Computed values

formula & symmetry & case & functional & remark & result & experimental value \\
\hline
BaSrCd4As4 & P-3m1, No. 164 & at 0.5 GPa & PBE & - & calculated smallest direct gap 0.177 eV & - \\
Cu3Au-type PdCu3 & - & +2% (001) biaxial strain & PBEsol & - & volume 12.3 Å³ per atom & unstrained PdCu3 (Pm-3m): volume 12.56 Å³/atom (diffraction) \\
FeSe & P63/mmc & -0.75% uniaxial strain along [1-100] & LDA & - & magnetic moment 0.78 μB per atom & - \\
C & Fd-3m & - & GFN1-xTB (tight binding) & - & Poisson's ratio (Hill average) 0.137; Vickers hardness (empirical estimate) 76.75 GPa; longitudinal speed of sound in a polycrystal 18.36 km/s; transverse speed of sound in a polycrystal 11.91 km/s; elastic Debye temperature 2195 K & Poisson's ratio 0.069 (diamond, CVD diamond), Knoop hardness 7000 kgf/mm² (diamond, natural), longitudinal speed of sound 18.15 km/s (295 K, Voigt-Reuss-Hill average of measured elastic constants), transverse speed of sound 12300 m/s (diamond), Debye temperature 2230 K (diamond) \\
Ti2SeS & Imm2, No. 44 & +1.5% (100) biaxial strain & PBE & - & calculated band gap 0.00 eV & - \\
GaAl2N3 & P3m1, No. 156 & ordered, space group P3m1, 33% unlike pairs & PBE+D3(BJ) & doubtful: it includes the strain energy of another functional's geometry & formation energy -1.18 eV per atom & - \\
SnSi4Ge5 & R3m, No. 160 & -1.5% biaxial strain parallel to (10-10), zero out-of-plane strain & PBEsol & - & density of states within about 0.2 eV of the Fermi level 0.074 states/eV per atom; energy relative to the unstrained cell 6.193 meV/atom; mean in-plane stress, positive in tension -2.867 GPa & - \\
GaAl2As3 & P3m1, No. 156 & uniaxial [1-100] strain of +0.8% & MS2 & - & electron effective mass 0.10 electron masses & - \\
Nb2WVO8 & Cmm2, No. 35 & - & PBEsol & not the ground state & density of states within about 0.4 eV of the Fermi level 0.385 states/eV per atom; spin polarisation near the Fermi level 12.25 %; largest spin moment on one atom 1.227 μB & - \\
TaP & P6_3/mmc, No. 194 & at 5 GPa & MACE-MPA-0 (machine-learned potential) & - & volume 15.0 Å³ per atom & - \\
WGe2 & I4/mmm, No. 139 & at 1.5 GPa & PBEsol & - & lowest optical phonon at the zone centre (negative if imaginary) 173.8 cm⁻¹ & - \\
K2S & P6_3/mmc, No. 194 & - & HSE06 & - & calculated smallest direct gap 3.286 eV & - \\